| Formula | Symmetry | System | Method | Remark | Result | experiment |
|---|---|---|---|---|---|---|
| orthorhombic HfZrGe₂O₈ | Amm2 | same cell size and shape as HfZrTi₂O₈ | PBEsol | - | electron effective mass m* 0.23 m_0 | - |
| Rb2Fe3ZnF12 | C2/m | - | PBE+U | - | formation energy from the elements -2.76 eV atom⁻¹ | - |
| hexagonal cadmium monosulfide (CdS) | P6₃mc | strained +3.6% in shear between [112̄0] and [11̄00] | PBE | - | electron effective mass m* 0.12 m_0 | unstrained CdS (hexagonal, P63mc): electron mass 0.21 m_e |
| trigonal PbMgSeTe | P3m1 | pressurized to 4.5 GPa | GW (G₀W₀@PBE) | - | computed VBM–CBM gap 0.98 eV | - |
| tetragonal Eu₂Os₂PtGa₁₀ intermetallic | P4/mbm | - | PBE+U | - | volume 18.0 Å³ per atom | - |
| SnO2 | - | sheet | PBEsol | - | mean NN distance 2.101 Å; thickness between the outermost atoms 2.014 Å; a-axis lattice constant 3.193 Å; average of the 6 shortest interatomic distances from the Sn site 2.101 Å | - |
| tetragonal vanadium indium oxide V₃In₂O₈ | P4bm | - | PBE+U | - | total magnetic moment per atom 0.08 μB/atom | - |
| orthorhombic lithium bismuth oxide Li₃BiO₄ | Pmn2₁ | - | r2SCAN | doubtful: it includes the strain energy of another functional's geometry | formation energy from the elements -1.68 eV atom⁻¹ | - |
| orthorhombic tin mercury zinc sulfide SnHg₂Zn₂S₅ | Imm2 | - | revTPSS | - | formation energy from the elements -0.34 eV atom⁻¹ | - |
| cubic tantalum tungsten carbide TaWC₂ | Fd3̄m | - | PET-OMAD-S (machine-learned potential) | - | formation energy from the elements -0.25 eV atom⁻¹ | - |
| Sc2Ni2N3Cl3 | P-6m2 | - | revPBE | - | maximum local spin moment 1.177 μB | - |
| NaLiTa2O6 | R32 | - | HSE06@PBE | - | computed min. direct gap 4.833 eV | - |
| rhombohedral sodium strontium bismuth oxide NaSr₃BiO₆ | R3̄c | under uniaxial strain of -1.2% in the [11̄00] direction | PBE | - | volume 15.8 Å³ per atom | - |
| CdHg4Te5 | I-4m2 | - | r²SCAN+rVV10 | - | volume 35.0 Å³ per atom | - |
| monoclinic NiSbTe₄ | P2/m | under uniaxial strain of +1.6% in the [100] direction | PBE+D3(BJ) | - | N(E) within ~0.2 eV of EF 0.597 states/eV per atom | - |
| Nd3MnBi5 | P63/mcm | - | PBE | - | volume 29.3 Å³ per atom | volume 28.09 Å³/atom (193 K, diffraction) |
| orthorhombic GeTiO₄ | Cmmm | - | PBE | without LO-TO splitting | highest-frequency Γ mode without LO–TO splitting 772 cm-1 | - |
| tetragonal MgScSe₂I | I4̄m2 | - | PET-MAD-S 1.6+D3(BJ) (machine-learned potential) | - | modulus of rigidity (Hill average) 15.27 GPa; E_VRH 41.17 GPa; stiffness matrix element C11 58.08 GPa; stiffness matrix element C12 27.94 GPa; stiffness matrix element C13 39.49 GPa; stiffness matrix element C33 98.79 GPa | - |
| tetragonal cadmium zinc telluride CdZnTe₂ | P4̄m2 | (001)-plane biaxial strain: -2% | bond-order (force field) | - | volume 30.1 Å³ per atom | - |
| SnSiO4 | Cmmm | - | PBEsol | - | modulus of rigidity (Hill average) 128.6 GPa; E_VRH 327.5 GPa | - |
| trigonal magnesium mercury oxide MgHgO₂ | P3m1 | - | PBE | - | bulk elastic modulus 90 GPa | - |
| Ti3GeO8 | Cm | +3% biaxial strain in the (100) plane | PBEsol | - | strain-induced change in total energy 17.06 meV atom⁻¹; average in-plane stress (tensile positive) 8.164 GPa | - |
| spinel dicobalt titanate | Fd3̄m | - | PBEsol | - | formation energy from the elements -1.73 eV atom⁻¹ | formation enthalpy -1447 kJ/mol (298 K) |
| CaB6 | Pm-3m | -1.5% uniaxial strain along [001] | r2SCAN | - | crystallographic density Dx 2.493 g/cm3; mean NN distance 1.855 Å; minimum first-shell distance around B 1.640 Å; largest B–ligand distance in the first coordination shell 1.747 Å; average transverse strain 0.016 % | unstrained CaB6 (D2_1, Pm-3m): density 2.43 g/cm³ |
| O3-sodium cobalt oxide | - | - | PBE | - | volume 9.8 Å³ per atom | - |
| tetragonal strontium aluminum niobate (Sr₂AlNbO₆) | P4/mmm | (001)-plane biaxial strain: -1.6% | optB88-vdW | - | strain-induced change in total energy 7.689 meV atom⁻¹; average in-plane stress (tensile positive) -6.476 GPa | - |
| orthorhombic zirconium tungsten tantalum silicide ZrW₂TaSi₈ | C222 | - | WC | - | N(E) within ~0.4 eV of EF 0.311 states/eV per atom | - |
| rhombohedral lithium silver tantalum oxide LiAgTa₂O₆ | R32 | - | RPBE | - | computed min. direct gap 2.036 eV | - |
| gamma-magnesium dihydride | - | (001)-plane biaxial strain: +1% | PBE | - | volume 10.2 Å³ per atom | unstrained MgH2 (P42/mnm): volume 10.27 Å³/atom (diffraction) |
| MgAgAs-type hafnium nickel stannide | - | - | GW (G₀W₀@PBE) | doubtful: the step to a band edge, which was taken from another method's bands, may not hold here | computed VBM–CBM gap 0.94 eV | band gap 0.49 eV (roughly, above 200 K, from the activation of conduction, on a single crystal) |
| tetragonal lanthanum copper oxysulfide (LaCuOS) | P4/nmm | under uniaxial strain of -1.5% in the [110] direction | HSEsol | - | computed min. direct gap 2.800 eV | unstrained LaCuOS (tetragonal layered LaCuOS-type, P4/nmm): band gap 3.14 eV (powder, optical absorption edge) |
| rhombohedral barium strontium zirconium oxide BaSrZr₂O₆ | R3m | - | LDA | - | volume 14.1 Å³ per atom | - |